DFT results

A15 niobium-germanium, -1.5% biaxial strain in the (111) plane, other dimensions held; DFT (r2SCAN); average nearest-neighbor distance 2.621 Å
TaGeW2Si2 (Amm2), at 10 GPa; PET-OMat-S (machine-learned potential); volume 14.6 Å3/atom
LiLuH4 (I41/a); PET-MAD-S 1.6 (machine-learned potential); G_VRH 22.88 GPa; VRH Young's modulus 60.14 GPa; stiffness matrix element C11 81.77 GPa; stiffness matrix element C12 31.90 GPa; stiffness matrix element C13 35.82 GPa; stiffness matrix element C33 125.1 GPa
CsAs4N3O6 (P6/mmm), +5.4% shear strain between [1-100] and [11-20]; hybrid DFT (HSE06); average nearest-neighbor distance 1.769 Å; shortest bond length from Cs to its first coordination sphere 3.292 Å; longest Cs bond length in the first coordination shell 3.389 Å
barium lanthanum ruthenium oxide (Ba2LaRuO6) (R-3), +2% uniaxial strain along [0001]; r2SCAN+SOC; maximum site-projected spin moment 2.086 Bohr magnetons; maximum magnitude of the site-projected orbital moment 0.023 Bohr magnetons [measured: unstrained Ba2LaRuO6 (P-1): ordered moment = 1.96 μB (powder, for Ru, neutron diffraction)]
zinc-blende SiGe (F-43m); GFN1-xTB (tight binding); volume 23.1 Å3/atom
BaCu6As2 (P4/mmm); DFT (PBEsol); volume 16.5 Å3/atom
PtK2C6N6 (P-31m); evGW@r2SCAN; calculated E_gap 10.35 eV
UCu4Al8 intermetallic (I4/mmm); PET-OMat-S (machine-learned potential); volume 15.3 Å3/atom
C14H14Cl2CdN2O (P-1); PBEsol+D3(BJ) (remark: doubtful); harmonic average of the effective mass of holes over crystal directions 2.612 m0
iridium(III) iodide (IrI3) (R-3); MACE-MPA-0 (machine-learned potential) (remark: doubtful: it includes the strain energy of another functional's geometry); formation energy -0.32 eV/atom
magnesium copper phosphide (MgCuP) (P4/nmm); DFT (r2SCAN); formation energy -0.49 eV/atom